Q: What does r²SCAN give for Mg5ZnO6 (P-6m2)?
A: The lattice parameter along the a axis is 3.477 Å, the unit cell dimension c is 12.62 Å, the crystallographic density Dx is 3.556 g/cc and the avg. NN distance rNN is 2.008 Å.

Q: What does LDA give for AsGaInSb (R3m) (+4.5% uniaxial deformation along [0001])?
A: The lattice parameter along the a axis is 4.241 Å, the unit cell dimension c is 21.88 Å, the crystallographic density Dx is 5.574 g/cc, the avg. NN distance rNN is 2.558 Å, the min. In–1NN distance is 2.632 Å and the longest In–neighbour distance in the first coordination sphere is 2.877 Å.

Q: What does PBEsol give for Mg3O7Ti2 (Cmc21)?
A: The lattice parameter along the a axis is 17.72 Å, the b is 5.124 Å, the unit cell dimension c is 5.310 Å, the crystallographic density Dx is 3.866 g/cc, the avg. NN distance rNN is 1.934 Å and the min. Ti–1NN distance is 1.895 Å.

Experiment gives NiGe (Pnma) a = 5.381, b = 3.428, c = 5.811 Å (on the paper's own axes).
Q: What does PBEsol give for orthorhombic nickel germanide (Pnma)?
A: The lattice parameter along the a axis is 5.326 Å, the b is 3.429 Å, the unit cell dimension c is 5.746 Å, the crystallographic density Dx is 8.312 g/cc, the avg. NN distance rNN is 2.324 Å and the min. Ni–1NN distance is 2.324 Å.

Q: What does PBE give for Ag11CuSn4 (Pmm2) (-1.2% biaxial strain parallel to (001))?
A: The lattice parameter along the a axis is 4.737 Å, the b is 5.988 Å, the unit cell dimension c is 10.63 Å, the crystallographic density Dx is 9.502 g/cc, the avg. NN distance rNN is 2.932 Å and the min. Sn–1NN distance is 2.925 Å.

Q: What does PBE+U give for Fe3TeO6 (R-3)?
A: The lattice parameter along the a axis is 8.772 Å and the unit cell dimension c is 10.87 Å.

In experiments on Bi2TeI (R-3m), a = 4.38 Å (XRD).
Task: estimate the PBE+D3(BJ) result for Bi2TeI (R-3m).
Answer: lattice parameter along the a axis 4.395 Å, unit cell dimension c 52.52 Å, crystallographic density Dx 7.627 g/cc, avg. NN distance rNN 3.107 Å, min. I–1NN distance 3.278 Å and longest I–neighbour distance in the first coordination sphere 3.278 Å

Q: What does PBE give for TiSiC2 (P3m1) (P3m1 order with 25% unlike pairs)?
A: The lattice parameter along the a axis is 3.199 Å, the unit cell dimension c is 10.65 Å, the crystallographic density Dx is 3.517 g/cc and the avg. NN distance rNN is 1.946 Å.